DFT results

## Tl2SnCl6 (thallium hexachlorostannate) (Fm-3m), +0.8% (110) biaxial strain
HSE06@PBE results
calculated E_g: 3.73 eV

## CdCrTe2 (Cm)
PBE results
remark: not the ground state
magnetization M: 0.00 μ_B/atom

## PrAlO2S (P4/mmm)
PBE results
volume: 13.9 Å^3/atom

## TiNbO4 (Cmmm), -2.25% [100] uniaxial strain
PBEsol results
electronic density of states near the Fermi level (within about 0.2 eV): 0.583 states/eV per atom
total energy per atom referenced to zero strain: 8.308 meV/atom
longitudinal stress in uniaxial tension (+) or compression (−): -10.76 GPa

## HfTi3O8 (Cm), +1.2% (010) biaxial strain
PBEsol results
largest Hf–ligand distance in the first coordination shell: 2.229 angstrom
ε_zz (z normal to the (010) plane): -0.942 %

## CdZnTe2 (P3m1), -2% uniaxial strain along [11-20]
r2SCAN results
calculated E_g: 1.06 eV

## IrHf2NbO8 (Cmm2), uniaxial [100] strain of +2.4%, laterally clamped
LDA results
average nearest-neighbour interatomic distance: 1.998 angstrom
shortest Hf nearest-neighbour distance: 2.021 angstrom
largest Hf–ligand distance in the first coordination shell: 2.193 angstrom

## Sr2RuTiO6 (P4/mmm), +1.6% (001) biaxial strain
PBEsol results
electronic density of states near the Fermi level (within about 0.2 eV): 0.391 states/eV per atom
spin polarisation of the electronic states near the Fermi level: 17.22 %

## 3R-moly disulfide (R3m), +0.75% (0001) biaxial strain
PBE+D3(BJ) results
lowest optical-branch frequency at the BZ center (negative for an imaginary mode): 284.5 cm⁻¹

## Fe2Co3PtNi2 (Pmmm)
r2SCAN results
formation energy from the elements: -0.14 eV/atom

## TiNbSi2 (Cmmm)
PBEsol results
lowest optical-branch frequency at the BZ center (negative for an imaginary mode): 64.85 cm⁻¹

## RhCd2 (P4/mmm), -0.8% (001) biaxial strain
PBEsol results
electronic density of states near the Fermi level (within about 0.2 eV): 0.339 states/eV per atom
average Fermi velocity: 7.734 10⁵ m/s
total energy per atom referenced to zero strain: 1.510 meV/atom
average in-plane stress (σ_xx + σ_yy)/2 (tensile > 0): -1.167 GPa

## GaAl2N2P (P21)
PBE results
volume: 13.6 Å^3/atom

## WMoO6 (Amm2)
PBE results
remark: doubtful: it includes the strain energy of another functional's geometry
formation energy from the elements: -2.00 eV/atom

## ScSbGa4Al2N8 (I-4m2)
PBE results
electronic density of states near the Fermi level (within about 0.4 eV): 0.148 states/eV per atom

## Li2GeO3 (lithium metagermanate) (Cmc21), +1% (010) biaxial strain
r2SCAN results
remark: doubtful
harmonic average of the effective mass of holes over crystal directions: 2.968 m0

## TaTiWMo (Pmmn)
PBE results
electronic density of states near the Fermi level (within about 0.2 eV): 1.018 states/eV per atom

## CoNi (P4/nmm)
revTPSS results
electronic density of states near the Fermi level (within about 0.2 eV): 1.177 states/eV per atom
spin polarisation of the electronic states near the Fermi level: -75.30 %
maximum local spin moment: 1.684 μB
lab value: CoNi (alloy, Fm-3m): ordered moment = 1.8 μB (for Co, neutron diffuse scattering)

## Mo2S3Te (Imm2), -1.6% [100] uniaxial strain
PBE+D3(BJ) results
volume: 19.0 Å^3/atom

## SiGe (Imm2)
Tersoff (force field) results
volume: 21.3 Å^3/atom

## GaSbO4 (gallium antimonate) (P3121)
MACE-MPA-0 (machine-learned potential) results
Hill-averaged shear modulus G_H: 12.31 GPa
E_Hill: 31.68 GPa
single-crystal elastic constant C11: 33.41 GPa
single-crystal elastic constant C12: 16.52 GPa
single-crystal elastic constant C13: 17.13 GPa
single-crystal elastic constant C33: 63.14 GPa

## ZnPbSeTe (P3m1)
PBE results
remark: doubtful: the cell is unstable against strain in DFT
single-crystal elastic constant C11: 55.52 GPa
single-crystal elastic constant C12: 19.81 GPa
single-crystal elastic constant C13: 11.88 GPa
single-crystal elastic constant C33: 28.63 GPa
single-crystal elastic constant C44: -5.50 GPa

## ScBN2 (P4/mmm)
PBE results
formation energy from the elements: 0.09 eV/atom

## TaMoPt2 (Pmm2)
MACE-MPA-0 (machine-learned potential) results
remark: without LO-TO splitting
top zone-centre optical mode: 169 cm⁻¹